formula, space group, system, functional, remark, calculated energy band gap [eV], observed
FeInO3, "R32, no. 155", pressurized to 4 GPa, HSE06 hybrid DFT, -, 3.8, -
CaPd5, "P6/mmm, no. 191", biaxially strained by +0.8% in the (0001) plane, DFT (PBE), -, 0.0, -
In2GaAlSbAs3, "Pmm2, no. 25", -2% [010] uniaxial strain, HSE06 hybrid DFT, -, 0.9, -
SrCaSn2O6, "Imm2, no. 44", -, DFT (PBEsol), -, 1.9, -
InPO4, "I4_1/amd, no. 141", -, HSE06@PBE, -, 5.1, "InPO4 (orthorhombic, Cmcm): band gap 4.5 eV"
NaLiClBr, "R3m, no. 160", -, LDA (VWN), -, 4.1, -
AlGaO3, "R32, no. 155", -, HSEsol, -, 5.8, "AlGaO3 (alloy, R-3c): band gap 6.45 eV (film, XPS energy-loss onset)"
In2ClBr, "Amm2, no. 38", -, HSE06@PBE, -, 1.1, -
GaAlPSb, "R3m, no. 160", -, PW91, -, 0.0, -
ScCl3, "R-3, no. 148", biaxially strained by +3% in the (0001) plane, DFT-LDA, -, 3.4, -
Li2H6SeSO10, "P1, no. 1", -, rev-vdW-DF2, -, 4.1, -
h-TiAl2, -, applied [010]–[100] shear of +5.4%, DFT (PBE), -, 0.0, -
Bi2TlAlO6, "P4/mmm, no. 123", -, HSE06 hybrid DFT, -, 0.0, -
RbLiTa2O6, "R3m, no. 160", -, HSE06@PBE, -, 4.5, -
PbZnS2, "Cm, no. 8", +1.5% biaxial (010) strain at constant perpendicular cell length, DFT (PBEsol), -, 1.0, -
InVO4, "Cmmm, no. 65", pressurized to 15 GPa, r2SCAN meta-GGA, -, 1.0, -
antiperovskite Fe3GaC, -, ferromagnetic, rSCAN, -, 0.0, -
Y2InGaO6, "P-6m2, no. 187", -, HSE06@PBE, -, 3.7, -
GeSi3, "Pmn2_1, no. 31", biaxially strained by +1.5% in the (010) plane, GFN1-xTB (tight binding), -, 0.3, -
AuAlTi2O6, Pmm2, at 15 GPa, DFT (PBEsol), doubtful, 0.8, -
VCo2NiSi2, Pmc21, -, revTPSS, -, 0.0, -
Cd3ZnS4, "Cm, no. 8", -, HSE06@PBE, -, 2.1, -
CoNiAu2Sn4, "C2/m, no. 12", biaxially strained by -3% in the (001) plane, WC, -, 0.0, -
SnO2, P3121, "+1% biaxial strain in the (10-10) plane, other dimensions held", PBE0, "doubtful: the k-points may have missed a band edge, or a crossing of bands", 4.2, "unstrained SnO2 (P42/mnm): band gap 3.3 eV (powder, diffuse-reflectance absorption edge)"